vdW-DF-cx run on cubic MoNi [Pm-3m, cubic] (remark: doubtful: the cell is unstable against strain in DFT) finished: elastic tensor component C11 = 123.3 GPa, elastic tensor component C12 = 318.3 GPa, elastic tensor component C44 = 90.25 GPa
PET-OMAD-S (machine-learned potential) run on SnHfSiO6 [P2], -3% uniaxial strain along [010] finished: E_strain = 1.956 meV per atom, σ_uniaxial (tensile > 0) = -0.971 GPa
DFT-PBEsol run on tetragonal MnCoKAs2 [I-4m2, tetragonal] finished: computed VBM–CBM gap = 0.00 eV
DFT-PBEsol run on tetragonal Al2Co2Ti [I4mm, tetragonal], -2% strain applied along the [100] axis finished: unit-cell parameter c = 16.05 Å, volumetric mass density = 5.900 g/cm^3, mean NN distance = 2.458 Å, shortest bond length from Ti to its first coordination sphere = 2.504 Å, maximum first-shell bond length around titanium = 3.044 Å, mean transverse normal strain = 0.702 %
DFT-PBE run on monoclinic Mn2AgLiO4 [P2/m, monoclinic], in the LiAgNi2O4 lattice finished: net magnetic moment μ = 0.94 μB per atom
r2SCAN+rVV10 run on alpha-boron suboxide, uniaxially strained by +1.6% along [1-100], zero transverse strain finished: m_e* = 0.33 m₀
DFT-PBEsol run on tetragonal InSb (indium antimonide) [P4/mmm, tetragonal] finished: average volume per atom = 28.0 Å³ per atom [measured: InSb (F-43m): volume 33.85 Å³/atom (diffraction)]
LAK run on trigonal cesium antimony chloride [P321, trigonal] finished: m_e* = 0.93 m₀